DFT results

| formula | symmetry | system | measured | theory | remark | result |
|---|---|---|---|---|---|---|
| AsGa4PSb2 | I-4 | - | - | WC | - | formation energy per atom -0.22 eV per atom |
| GeInSbTe4 | I-4m2 | 6 GPa | - | DFT-PBEsol | - | volumetric change -9.832 % |
| CaSnPb2 | P4/mmm | - | - | AM05 | - | average DOS within approximately ±0.2 eV of the Fermi level 0.353 states/eV per atom |
| YTaO4 | P-4m2 | - | YTaO4 (M' monoclinic, P2/c): formation enthalpy = -2067 kJ/mol (powder, 298 K, oxide melt solution calorimetry with literature oxide enthalpies) | DFT-PBE | doubtful: it includes the strain energy of another functional's geometry | formation energy per atom -3.19 eV per atom |
| TiAgSi2 | P4/nmm | - | - | PET-OMAD-S (machine-learned potential) | - | lowest zone-center optical phonon frequency (negative if imaginary) 52.30 cm^-1 |
| AgCu4 | C2/m | (100) in-plane biaxial strain of -1% | - | EAM (force field) | - | strain energy 1.507 meV per atom; average in-plane stress (σxx + σyy)/2 (tensile > 0) -1.886 GPa |
| Co2FeMnNi4 | C2/m | -3.6% axial strain in the [001] direction | - | DFT-PBEsol | - | computed band gap 0.00 eV |
| CuAu-ordered GaP0.5As0.5 | - | - | GaP0.5As0.5 (alloy, F-43m): smallest direct gap = 2.04 eV (polycrystal, 1e+17 carriers per cm³, 300 K, electroreflectance) | GW (G₀W₀@PBE) | - | computed lowest direct bandgap 1.895 eV |
| Ge6Ni12Pd9Pr2 | Fm-3m | - | - | DFT-PBE | - | volume per atom 15.0 Å³/atom |
| TiO2 | Pbcn | on the lattice of GeO2 | unstrained TiO2 (P42/mnm): Young's modulus = 284.2 GPa (density 4250 kg/m3, read from graph); unstrained TiO2 (anatase, I41/amd): hole mass = 0.8 m_e (298 K); unstrained TiO2 (phase not stated): Poisson's ratio = 0.28 (polycrystal, 298 K); unstrained TiO2 (rutile, P42/mnm): shear modulus = 111 GPa, longitudinal speed of sound = 9.262 km/s (single crystal, 298 K, Hill average from single-crystal constants, ultrasonic pulse) | DFT-PBEsol | - | mh* (harmonic average over directions) 0.907 m₀; G_VRH 93.59 GPa; polycrystalline Young's modulus (Hill) 255.3 GPa; ν_VRH 0.364; longitudinal sound velocity vl (polycrystalline) 9.554 km s⁻¹ |
| Ge2SnZr | P-4m2 | - | - | RPBE | - | computed band gap 0.00 eV |
| AsCoHf | Pnma | - | - | DFT-PBE | - | lattice parameter a 6.466 Å; length of lattice vector b 3.821 Å; unit-cell parameter c 7.253 Å |
| Mo3S5Se | - | 2D slab | - | DFT-PBE | doubtful: it includes the strain energy of another functional's geometry | formation energy per atom -0.90 eV per atom |
| Se2Ta | P63/mmc | 1 GPa | - | PBE+D3(BJ) | - | volumetric change -2.171 % |
| Fe9NiPdPt | Amm2 | (100) in-plane biaxial strain of -3% | - | DFT-PBEsol | - | total magnetic moment per atom 1.99 Bohr magnetons per atom |
| Br2FeNiP2 | Pm | 9 GPa | - | DFT-PBEsol | - | largest Ni–ligand distance in the first coordination shell 2.412 Å; volumetric change -8.590 % |
| BIn2OZr4 | P-3m1 | - | - | AM05 | - | computed band gap 0.00 eV |
| F3Lu | P-3m1 | - | - | DFT-PBE | doubtful | volume per atom 13.8 Å³/atom |
| GeO8Si2Sn | Cmm2 | - | - | DFT-PBEsol | - | volume per atom 9.3 Å³/atom |
| ordered In0.4Ga0.6Sb | Imm2 | [100] axis strained by -3.6%, remaining dimensions unchanged | - | PET-MAD-S 1.6 (machine-learned potential) | - | strain energy 10.73 meV per atom; stress along the uniaxial loading direction (positive for tension) -3.128 GPa |
| NaCl-type BaSe | - | [111] axis strained by +3.6%, remaining dimensions unchanged | unstrained BaSe (Fm-3m): static permittivity = 10.7 | DFT-PBEsol | - | total (electronic + ionic) dielectric constant 14.8 |
| akimotoite (MgSiO3) | R-3 | -2% biaxial strain in the (0001) plane | - | DFT-PBE | - | strain perpendicular to the (0001) plane 0.883 % |
| Al10TiW | P312 | - | - | rSCAN | - | total magnetic moment per atom 0.10 Bohr magnetons per atom |
| PbPt2O3 | Cmmm | - | - | DFT (LDA) | - | formation energy per atom -0.55 eV per atom |
| MgGeO2 | P4mm | - | - | rev-vdW-DF2 | - | volume per atom 15.3 Å³/atom |
| Ag3Bi | Pm-3m | - | - | DFT-PBEsol | - | average DOS within approximately ±0.2 eV of the Fermi level 0.298 states/eV per atom; Fermi-surface average of vF 10.72 10⁵ m/s |
| Bi6In5Tl | P-4m2 | - | - | DFT (LDA) | - | formation energy per atom 0.00 eV per atom |
| MgSe2Te2Zn3 | P3m1 | (0001) in-plane biaxial strain of +2.4% | - | DFT-PBEsol | - | mh* (harmonic average over directions) 0.311 m₀; strain energy 8.614 meV per atom; average in-plane stress (σxx + σyy)/2 (tensile > 0) 2.204 GPa |
| GaIn3Se2Te2 | P3m1 | -4.5% axial strain in the [1-100] direction | - | PBE+D3(BJ) | - | strain energy 10.77 meV per atom; stress along the uniaxial loading direction (positive for tension) -2.471 GPa |
| S4SiTi | P-4m2 | - | - | DFT (LDA) | - | lowest zone-center optical phonon frequency (negative if imaginary) 43.04 cm^-1 |
| TaTiW6 | Pmmm | (001) in-plane biaxial strain of +0.8% | - | EAM (force field) | - | volume per atom 16.4 Å³/atom |
| TaNb3Te8 | P2/m | - | - | PBE+D3(BJ) | - | volume per atom 25.6 Å³/atom |